{"formula": "orthorhombic In2PdLa", "sg": "Cmcm", "case": "(001) face, thickness t = 18.7 Å", "xc": "r2SCAN meta-GGA", "calculated band-gap energy [eV]": 0.00}
{"formula": "orthorhombic ZnCd4S4Te", "sg": "Imm2", "case": "(100) face, thickness t = 8.3 Å", "xc": "HSE03", "calculated band-gap energy [eV]": 1.61}
{"formula": "orthorhombic GaAl2Pt3Zr3", "sg": "Amm2", "xc": "mTASK", "calculated band-gap energy [eV]": 0.00}
{"formula": "HfSHBr", "sg": "R3m", "case": "sheet, 1 layer", "xc": "HSE06+D3", "calculated band-gap energy [eV]": 3.34}
{"formula": "monoclinic Zn2MgRb2Se4", "sg": "C2/m", "case": "(010) face, thickness t = 8.0 Å", "xc": "r2SCAN meta-GGA", "calculated band-gap energy [eV]": 1.94}
{"formula": "orthorhombic MoWVGe6", "sg": "Fmm2", "case": "(100) face, thickness t = 4.6 Å", "xc": "PBEsol+DMFT", "calculated band-gap energy [eV]": 0.00}
{"formula": "MnP-type IrSi", "xc": "vdW-DF3-opt1", "calculated band-gap energy [eV]": 0.00}
{"formula": "hexagonal NbCaB4", "sg": "P6/mmm", "case": "(11-20) face, thickness t = 4.6 Å", "xc": "HSE06 hybrid DFT", "calculated band-gap energy [eV]": 0.00}
{"formula": "monoclinic Ba4SbBr5", "sg": "C2/m", "case": "(110) face, thickness t = 14.2 Å", "xc": "HSE12", "calculated band-gap energy [eV]": 2.29}
{"formula": "tetragonal InAg2BS4", "sg": "I-4", "case": "(100) face, thickness t = 11.1 Å", "xc": "r2SCAN meta-GGA", "calculated band-gap energy [eV]": 1.55}
{"formula": "SrCuSeF", "sg": "P4/nmm", "case": "(100) surface, 4.0 Å film", "xc": "SOGGA", "calculated band-gap energy [eV]": 0.90, "experiment": "SrCuSeF (P4/nmm): optical gap 2.8 eV (at an unstated temperature, by optical transmission, on a film)"}
{"formula": "orthorhombic MnHf3N", "sg": "Cmcm", "xc": "HSE06 hybrid DFT", "calculated band-gap energy [eV]": 0.00}
{"formula": "monoclinic BiYO4", "sg": "C2/c", "case": "(010) face, thickness t = 16.6 Å", "xc": "vdW-DF3-opt2", "calculated band-gap energy [eV]": 0.99}
{"formula": "ZrSe2", "sg": "P63mc", "case": "sheet, 3 layers", "xc": "HSE12", "calculated band-gap energy [eV]": 1.35, "experiment": "ZrSe2 (P-3m1): band gap 1.1 eV (film, doped, 1 layer, 300 K, ARPES)"}
{"formula": "hexagonal Ag6LaBa2", "sg": "P6/mmm", "case": "(10-10) face, thickness t = 14.4 Å", "xc": "r2SCAN meta-GGA", "calculated band-gap energy [eV]": 0.00}
{"formula": "trigonal MgRbSbBr6", "sg": "P312", "case": "(11-20) face, thickness t = 10.6 Å", "xc": "DFT (PBEsol)", "calculated band-gap energy [eV]": 2.59}
{"formula": "cubic AlFeMnMo", "sg": "F-43m", "xc": "HSE06 hybrid DFT", "calculated band-gap energy [eV]": 0.00}
{"formula": "CdI2-type SiS2", "case": "free-standing 2D crystal, 1 ML", "xc": "DFT (PBEsol)", "calculated band-gap energy [eV]": 1.35}
{"formula": "monoclinic Tl2CaBr4", "sg": "C2/m", "xc": "HISS", "calculated band-gap energy [eV]": 4.49}
{"formula": "hexagonal Cd6Ba5", "sg": "P-6m2", "xc": "HSEsol+SOC", "calculated band-gap energy [eV]": 0.00}
{"formula": "triclinic Be4Si4SbNAs6", "sg": "P1", "xc": "PBEsol0", "calculated band-gap energy [eV]": 1.23}
{"formula": "monoclinic Mo3TaS4Se4", "sg": "Pm", "case": "free-standing 2D crystal, 2 monolayers", "xc": "r²SCAN+SOC", "calculated band-gap energy [eV]": 0.00}
{"formula": "L10 PtV", "case": "(101) face, thickness t = 15.4 Å", "xc": "DFT (PBEsol)", "calculated band-gap energy [eV]": 0.00}
{"formula": "Cd2HgSe2Te", "sg": "Imm2", "case": "(100) surface, 11.0 Å film", "xc": "HSE06 hybrid DFT", "calculated band-gap energy [eV]": 1.47}
{"formula": "orthorhombic In2PSb", "sg": "Ima2", "case": "(010) face, thickness t = 11.0 Å", "xc": "HSE06 hybrid DFT", "calculated band-gap energy [eV]": 1.10}
{"formula": "Co2PdNi2", "sg": "R-3m", "xc": "r2SCAN meta-GGA", "calculated band-gap energy [eV]": 0.00}
{"formula": "M'-TaYO4", "sg": "P2/c", "xc": "DFT (PBEsol)", "calculated band-gap energy [eV]": 3.97, "experiment": "band gap 5.1 eV (powder, absorption edge and luminescence excitation)"}
{"formula": "orthorhombic Ni2RuCoSi2", "sg": "Pmn2_1", "xc": "optB86b-vdW", "calculated band-gap energy [eV]": 0.00}
{"formula": "CdHgSSe", "sg": "P3m1", "xc": "LAK", "calculated band-gap energy [eV]": 0.47}
{"formula": "tetragonal CaRbCl3", "sg": "P4/mbm", "xc": "HSE06 hybrid DFT", "calculated band-gap energy [eV]": 6.55}
{"formula": "orthorhombic Al3Ti2Hf2", "sg": "Cmmm", "xc": "r2SCAN meta-GGA", "calculated band-gap energy [eV]": 0.00}
{"formula": "trigonal GeS", "sg": "P3m1", "case": "free-standing 2D crystal, 2 monolayers", "xc": "DFT-LDA", "calculated band-gap energy [eV]": 1.15, "experiment": "GeS (Pnma): band gap 1.6 eV (nanostructure, 60 layers, absorption edge)"}